Calculated properties

Compound	Space group	Case	Functional	Remark	Result	observed
CoFeNi6	Cmmm	-	SevenNet-0 (machine-learned potential)	without LO-TO splitting	highest phonon wavenumber at q = 0 (without LO–TO splitting) 297 1/cm	-
CrMoN2	P-3m1	+1.2% biaxial strain in the (0001) plane	DFT-PBE	doubtful	strain along the (0001) plane normal -0.632 %	-
Co2PdNi	R-3m	-3% biaxial strain in the (0001) plane	DFT-PBEsol	-	N(E) within ~0.2 eV of EF 1.114 states/eV per atom; spin polarization around the Fermi energy -61.48 %; maximum local spin moment 1.718 μ_B; elastic strain energy 34.19 meV atom⁻¹; mean biaxial stress (tension positive) -16.98 GPa	-
Ge2MgO6Zn	R3	+4.5% biaxial strain in the (0001) plane	SevenNet-0 (machine-learned potential)	-	elastic strain energy 48.10 meV atom⁻¹; mean biaxial stress (tension positive) 15.92 GPa	-
Hf2ZrSe6	P-31m	at 3 GPa	r²SCAN+rVV10	-	lowest q = 0 optical phonon frequency ν_opt (minus sign if imaginary) 61.89 1/cm	-
NbS2Se2W	P3m1	-2.4% biaxial strain in the (0001) plane, other dimensions held	PBE+D3(BJ)	-	⟨dNN⟩ 2.462 Å; shortest Se–neighbor distance in the first coordination shell 2.531 Å; largest Se–ligand distance in the first coordination shell 2.566 Å	-
CN3Ta2W2	Cm	on the lattice of Ta2Nb2CN3	DFT-PBEsol	-	N(E) within ~0.2 eV of EF 0.453 states/eV per atom	-
HfTi3O8	Immm	+2% uniaxial strain along [010]	MACE-MPA-0+D3(BJ) (machine-learned potential)	-	elastic strain energy 5.125 meV atom⁻¹; uniaxial stress σ (positive in tension) 7.304 GPa	-
HgBi2	Fmmm	-	DFT-PBEsol	-	computed bandgap 0.00 eV	-
zinc-blende GaAs	F-43m	at 4 GPa	GFN1-xTB (tight binding)	-	volume 22.6 Å³/atom	GaAs (F-43m) at ambient pressure: volume = 22.59 Å³/atom (diffraction)
ordered Sc0.25Ga0.75N	P-6m2	at 4.5 GPa	GFN1-xTB (tight binding)	doubtful: it relaxed to a cell whose proportions differ from the given one's by over 8%	volume 11.2 Å³/atom	-
Ge4SSe2Te	Cm	-	r²SCAN+rVV10	-	electron effective mass m* 0.25 mₑ	-
Al2NP	P3m1	-2.4% biaxial strain in the (0001) plane	DFT-PBEsol	doubtful: the k-mesh, or the interpolation on it, may be too coarse	c-axis length 5.854 Å; shortest N–neighbor distance in the first coordination shell 1.898 Å	-
MoPt2-type Ni2V	-	-	DFT-r2SCAN	-	N(E) within ~0.2 eV of EF 0.828 states/eV per atom; mean Fermi velocity ⟨vF⟩ 3.589 10⁵ m/s	-
Ba3Hf2O9Zr	P4/mmm	-	DFT-PBE	-	E_form -3.38 eV atom⁻¹	-
BW2	Pbcn	-	DFT-r2SCAN	-	E_form -0.10 eV atom⁻¹	BW2 (I4/mcm): formation enthalpy = -87 kJ/mol (single crystal)
ordered NbS1.5Se0.5	P3m1	-	DFT (LDA)	doubtful: it includes the strain energy of another functional's geometry	E_form -1.15 eV atom⁻¹	-
TaNbN2	Fdd2	-	rSCAN	doubtful: it includes the strain energy of another functional's geometry	E_form -1.39 eV atom⁻¹	-
Li6SbBi	R-3m	+1% biaxial strain in the (0001) plane	DFT-PBEsol	doubtful	ε(0) 24.0	-
AgAl2Cu5	Amm2	-	DFT-PBE	-	computed bandgap 0.00 eV	-
Sn3C2Ge	P3m1	-1.2% biaxial strain in the (0001) plane	DFT-PBE	-	N(E) within ~0.4 eV of EF 0.217 states/eV per atom	-
Co2Si	P63/mmc	at 6 GPa	DFT-r2SCAN	-	length of lattice vector a 3.826 Å; c-axis length 4.789 Å; density ρ 7.985 g cm⁻³; ⟨dNN⟩ 2.271 Å; average distance from the Co site to its first coordination shell 2.457 Å	Co2Si (Pnma) at ambient pressure: density = 7.28 g/cm³ (273 K)
CMo2N3Ti2	P3m1	-	rev-vdW-DF2	doubtful	N(E) within ~0.2 eV of EF 0.635 states/eV per atom; spin polarization around the Fermi energy -10.75 %; maximum local spin moment 0.381 μ_B	-
Nb2O8TaV	P2/m	-	DFT (LDA)	doubtful: it includes the strain energy of another functional's geometry	E_form -2.92 eV atom⁻¹	-
Gd2NiP2	P63/mmc	-	PBE+U	-	volume 19.8 Å³/atom	-
Ba3Bi2O9Sr	P-3m1	-	DFT-r2SCAN	-	computed bandgap 0.60 eV	-
ordered In0.5Al0.5N	P3m1	-	HSEsol	-	computed smallest direct gap 1.547 eV	In0.5Al0.5N (alloy, wurtzite, P63mc): optical gap = 2.56 eV (film, sputtered on sapphire, degenerate n-type 10^20-10^21 cm-3, Burstein-Moss shifted)
Al2As2GaP	P3m1	at 0.5 GPa	DFT-PBEsol	-	lowest q = 0 optical phonon frequency ν_opt (minus sign if imaginary) 59.64 1/cm; mean high-frequency relative permittivity 10.23	-
LuO8ScTa2	C2	-	MACE-MPA-0 (machine-learned potential)	-	polycrystalline shear modulus in the Voigt-Reuss-Hill approximation 63.37 GPa; Young's modulus (Voigt–Reuss–Hill average) 168.1 GPa	-
wurtzite AlN	P63mc	-	AM05	-	volume 10.5 Å³/atom	volume = 10.43 Å³/atom (diffraction)
AlO4Ta	C2/m	-1% uniaxial strain along [010]	DFT-PBE	-	computed bandgap 4.12 eV	-
ClMn2Sb	P3m1	-	MACE-MPA-0 (machine-learned potential)	doubtful: it relaxed to a cell whose proportions differ from the given one's by over 8%; without LO-TO splitting	highest phonon wavenumber at q = 0 (without LO–TO splitting) 203 1/cm	-